Simulation summary

ZrAuIn (space group #216) was studied in LAK, where its volume per atom equals 23.7 Å^3/atom.
Within DFT-LDA, MgCN2 (space group #166) is found to have a harmonic average of the effective mass of holes over crystal directions of 1.263 m₀.
RhGaS (space group #31) ([010] axis strained uniaxially by +1%) was studied in DFT (PBEsol), where its volume per atom equals 15.8 Å^3/atom.
Within r2SCAN meta-GGA, wurtzite ZnTe (space group #186) ([11-20] axis strained uniaxially by +0.75%) (remark: doubtful: the differences between the cells may be largely numerical noise or rounding) is found to have an average lattice thermal conductivity at 300 K of 15.53 W/(m K), a phonon thermal conductivity κ_ph in the plane normal to c at 300 K of 15.70 W/(m K), a lattice thermal conductivity parallel to c (300 K) of 15.17 W/(m K) and an average κ_L at 300 K (isotopically pure) of 16.11 W/(m K). When unstrained ZnTe (F-43m) is measured, the thermal conductivity is 0.18 W/(cm K) (300 K, lattice part) and the thermal conductivity is 18 W/(m K) (300 K). When unstrained ZnTe (cubic, F-43m) is measured, the thermal conductivity is 0.18 W/(cm K), or 18 W/(m K) (300 K).
SnCuGe (space group #216) was studied in AM05, where its lowest zone-center optical phonon frequency (negative if imaginary) equals 122.5 cm-1.
Cs2NaRhCl6 (space group #225) was studied in DFT (PBEsol), where its lowest zone-center optical phonon frequency (negative if imaginary) equals 50.39 cm-1 and its n_e − n_o equals 0.000.
In4LaY (space group #216) was studied in PET-OMAD-S (machine-learned potential), where its volume per atom equals 25.3 Å^3/atom.
Within r2SCAN+SOC, SrAgIn (space group #12) is found to have a DOS within ~0.2 eV of E_F of 0.510 states/eV per atom.
Within HSE06 hybrid DFT, YRh2NiB (space group #123) ([100] axis strained uniaxially by -2%) is found to have a calculated bandgap of 0.00 eV.
Within MACE-MPA-0 (machine-learned potential), Ni2In3 (space group #164) ([11-20] axis strained uniaxially by +1.6%) is found to have a lowest zone-center optical phonon frequency (negative if imaginary) of 91.37 cm-1.
Within optB86b-vdW, TiAs2O6F2 (space group #164) is found to have a calculated minimum direct band gap of 2.559 eV.
K2InBiIBr5 (space group #1) was studied in HSE06 hybrid DFT, where its calculated minimum direct band gap equals 1.838 eV.
Within MS0, Sc3ZnO (space group Pm-3m) is found to have a volume per atom of 16.7 Å^3/atom.
Within r2SCAN meta-GGA, NaCaLaBr6 (space group #143) ((11-20) biaxial strain, ε = -1.5%) is found to have a volume per atom of 27.9 Å^3/atom.
LiO (space group C2/m) was studied in DFT (PBEsol) (remark: without LO-TO splitting), where its highest-frequency Γ mode without LO–TO splitting equals 874 cm-1. Experiment gives LiO (P63/mmc) a highest zone-centre phonon of 790 cm⁻¹ (powder, Raman).
Within PET-OMAD-S (machine-learned potential), stannite Cu2CdGeSe4 (space group #121) ((001) biaxial strain, ε = -3.6%) is found to have a volume per atom of 22.0 Å^3/atom.